{"compound": "SrMg2In2", "space_group": "I4/mmm", "method": "r2SCAN+rVV10", "ΔHf [eV atom⁻¹]": -0.4}
{"compound": "Si3As4", "space_group": "P-43m", "system": "NM calculation", "method": "r²SCAN", "ΔHf [eV atom⁻¹]": -0.1}
{"compound": "Al2Ir3C", "space_group": "P4132", "system": "NM calculation", "method": "r²SCAN", "ΔHf [eV atom⁻¹]": -0.1}
{"compound": "RuPa3Sr8F44", "space_group": "P1", "method": "r²SCAN", "ΔHf [eV atom⁻¹]": -3.3}
{"compound": "BiAl2Sb", "space_group": "I-42d", "method": "HSE06+D3", "ΔHf [eV atom⁻¹]": 0.0}
{"compound": "Ba2Ge3", "space_group": "Cmcm", "method": "r²SCAN", "ΔHf [eV atom⁻¹]": -0.6}
{"compound": "Zn4Cu4Sr3", "space_group": "Immm", "method": "r2SCAN+rVV10", "ΔHf [eV atom⁻¹]": -0.1}
{"compound": "ErCuGe", "space_group": "P63mc", "method": "PBEsol", "ΔHf [eV atom⁻¹]": -0.7}
{"compound": "Cu3Ir", "space_group": "Pnma", "method": "r²SCAN", "ΔHf [eV atom⁻¹]": 0.0}
{"compound": "InPt12Mn3", "space_group": "P4/mmm", "method": "r²SCAN", "ΔHf [eV atom⁻¹]": -0.5}
{"compound": "CuZr", "space_group": "Cm", "method": "r²SCAN", "ΔHf [eV atom⁻¹]": -0.1}
{"compound": "Zr2HfN4", "space_group": "Cmcm", "method": "r²SCAN", "ΔHf [eV atom⁻¹]": -1.8}
{"compound": "TaTe4", "space_group": "P4/ncc", "method": "r2SCAN+rVV10", "ΔHf [eV atom⁻¹]": -0.3}
{"compound": "HfZr23N12", "space_group": "Pmm2", "method": "r²SCAN", "ΔHf [eV atom⁻¹]": -1.4}
{"compound": "CaNiVO9P2", "space_group": "Pnma", "method": "r2SCAN+U", "ΔHf [eV atom⁻¹]": -2.6}
{"compound": "beta-BeO", "method": "r²SCAN", "ΔHf [eV atom⁻¹]": -3.0, "measured": "BeO (P63mc): formation enthalpy -609.4 kJ/mol (298 K)"}
{"compound": "Pb3Te2Br2", "space_group": "R-3m", "method": "r2SCAN+rVV10", "ΔHf [eV atom⁻¹]": -0.7}
{"compound": "Sc4TiN5", "space_group": "I4/mmm", "method": "r2SCAN+rVV10", "ΔHf [eV atom⁻¹]": -2.2}
{"compound": "rock salt AlN", "method": "r²SCAN", "ΔHf [eV atom⁻¹]": -1.5, "measured": "AlN (P63mc): formation enthalpy -318 kJ/mol (298 K, Kubaschewski thermochemical tables)"}
{"compound": "V2HfO6", "space_group": "Pbcn", "method": "r2SCAN+U", "ΔHf [eV atom⁻¹]": -2.9}
{"compound": "Zn2Ti4O", "space_group": "C2/m", "method": "r²SCAN", "ΔHf [eV atom⁻¹]": -1.0}
{"compound": "Ag4BaTe3", "space_group": "P4/mmm", "method": "r2SCAN+rVV10", "ΔHf [eV atom⁻¹]": -0.6}
{"compound": "BaNa4Ge2Si10B2O30", "space_group": "P-1", "method": "r²SCAN", "ΔHf [eV atom⁻¹]": -2.8}
{"compound": "Ba2NiSn6", "space_group": "P-3m1", "method": "r²SCAN", "ΔHf [eV atom⁻¹]": -0.5}